First-principles data

[PET-MAD-S 1.6 (machine-learned potential)] Ba2Hf2N3F3 in P4mm, #99 (remark: doubtful: it relaxed to a cell whose proportions differ from the given one's by over 8%): G_H = 51.97 GPa, Young's modulus E in the Hill approximation = 128.2 GPa, Poisson's ratio (Hill) = 0.233, polycrystalline longitudinal sound velocity = 4.475 km s⁻¹, isotropic aggregate V_S = 2.640 km s⁻¹, Debye characteristic temperature from elastic data = 343.7 K
[GFN1-xTB (tight binding)] Ga2AlP2As in I-4m2, #119: G_H = 35.57 GPa, Young's modulus E in the Hill approximation = 90.36 GPa, C11 = 120.4 GPa, C12 = 28.81 GPa, C13 = 48.97 GPa, C33 = 95.37 GPa
[CHGNet 0.3.0 (machine-learned potential)] rocksalt TiN: G_H = 73.70 GPa, Young's modulus E in the Hill approximation = 201.4 GPa, C11 = 390.0 GPa, C12 = 182.8 GPa, C44 = 58.51 GPa, Poisson's ratio (Hill) = 0.367; vs lab value: shear modulus = 173 GPa (Brillouin scattering), Young's modulus = 350 GPa, C11 = 625 GPa (cubic), C12 = 171 GPa (cubic), C44 = 163 GPa (cubic), Poisson's ratio = 0.19 (cubic)
[PET-MAD-S 1.6 (machine-learned potential)] In3Ga2AlAs6 in P3m1, #156: G_H = 31.63 GPa, Young's modulus E in the Hill approximation = 80.80 GPa, C11 = 103.9 GPa, C12 = 42.91 GPa, C13 = 30.07 GPa, C33 = 131.0 GPa
[PET-OMat-S (machine-learned potential)] NbWV2O8 in P2/m, #10 (remark: doubtful: it relaxed to a cell whose proportions differ from the given one's by over 8%): G_H = 62.04 GPa, Young's modulus E in the Hill approximation = 168.7 GPa, Poisson's ratio (Hill) = 0.360, polycrystalline longitudinal sound velocity = 6.830 km s⁻¹, isotropic aggregate V_S = 3.195 km s⁻¹, Debye characteristic temperature from elastic data = 474.0 K
[DFT-PBEsol] CSi5N8 in F-43m: G_H = 219.0 GPa, Young's modulus E in the Hill approximation = 533.2 GPa, C11 = 585.4 GPa, C12 = 178.9 GPa, C44 = 230.2 GPa
[DFT-PBEsol] Ga3PSb2 in Imm2, #44: G_H = 36.67 GPa, Young's modulus E in the Hill approximation = 91.52 GPa, Poisson's ratio (Hill) = 0.248, estimated Vickers hardness (empirical correlation) = 5.537 GPa, polycrystalline longitudinal sound velocity = 4.557 km s⁻¹, isotropic aggregate V_S = 2.638 km s⁻¹
[PET-MAD-S 1.6 (machine-learned potential)] Li4AgBr5 in R-3m, #166: G_H = 17.45 GPa, Young's modulus E in the Hill approximation = 44.05 GPa, C11 = 53.26 GPa, C12 = 18.20 GPa, C13 = 19.53 GPa, C33 = 56.82 GPa
[DFT-PBE] SnSiO4 in F-43m: G_H = 24.15 GPa, Young's modulus E in the Hill approximation = 66.94 GPa, C11 = 113.9 GPa, C12 = 90.06 GPa, C44 = 38.61 GPa
[DFT-r2SCAN] TaSi2 in P6/mmm, #191: G_H = 53.12 GPa, Young's modulus E in the Hill approximation = 144.7 GPa, energy relative to the P6422 phase = 533.7 meV/atom, Poisson's ratio (Hill) = 0.362; vs lab value: TaSi2 (P6222): Young's modulus = 337 GPa (293 K), Poisson's ratio = 0.19 (295 K, resonant ultrasound); TaSi2 (P6422): shear modulus = 151 GPa (295 K, resonant ultrasound spectroscopy)
[PET-OMAD-S (machine-learned potential)] TaMo3C4 in Cmmm, #65: G_H = 136.2 GPa, Young's modulus E in the Hill approximation = 358.4 GPa
[MACE-MPA-0 (machine-learned potential)] Fe2CoNi in Pmmm, #47: G_H = 50.37 GPa, Young's modulus E in the Hill approximation = 135.6 GPa, Poisson's ratio (Hill) = 0.346, polycrystalline longitudinal sound velocity = 5.080 km s⁻¹, isotropic aggregate V_S = 2.465 km s⁻¹, Debye characteristic temperature from elastic data = 365.5 K